PBEsol+D3(BJ) predicts that CuAu-ordered CuInS₂ (P-4m2, #115) has a mean atomic volume of 20.2 Å^3/atom. As measured, CuInS2 (I-42d) has a volume of 21.20 Å³/atom (diffraction).

PBEsol predicts that tetragonal Gd₂MoO₂ (I4/mmm, #139) has a magnetic moment per atom of 3.57 μB/atom.

PBEsol predicts that monoclinic ordered Si₀.₅Ge₀.₅S₂ (Pc, #7) (2 + 2 superlattice) has a shear modulus (VRH average) of 16.47 GPa, a VRH-averaged elastic modulus E of 40.27 GPa, a Poisson's ratio (Voigt–Reuss–Hill average) of 0.223, a longitudinal acoustic velocity (polycrystalline average) of 4.051 km s⁻¹, a transverse sound velocity vt of the polycrystalline aggregate of 2.420 km s⁻¹ and an elastic Debye temperature θD of 282.3 K.

PET-OMat-S (machine-learned potential) predicts that tetragonal Al₂Co₂Cu (I4mm, #107) has a shear modulus (VRH average) of 86.78 GPa, a VRH-averaged elastic modulus E of 221.1 GPa, a c11 of 236.1 GPa, a c12 of 128.5 GPa, a c13 of 130.0 GPa and a c33 of 217.6 GPa.

TM predicts that tetragonal Al₂Cr₅Mo (P-4m2, #115) has a heat of formation of -0.03 eV/atom.

SevenNet-0 (machine-learned potential) predicts that V3Cr3Au2 (R32) (1 + 1 superlattice) has an elastic Debye temperature θD of 280.8 K.

RPA@r²SCAN predicts that D022 Al₃Ti has a heat of formation of -0.40 eV/atom. When it is measured, the formation enthalpy is -146.44 kJ/mol (298 K).

SCAN+rVV10 gives orthorhombic PtRuV₂ (Pmmm, #47) (3 + 3 superlattice) a near-Fermi-level density of states (DOS, window half-width ≈ 0.4 eV) of 1.043 states/eV per atom.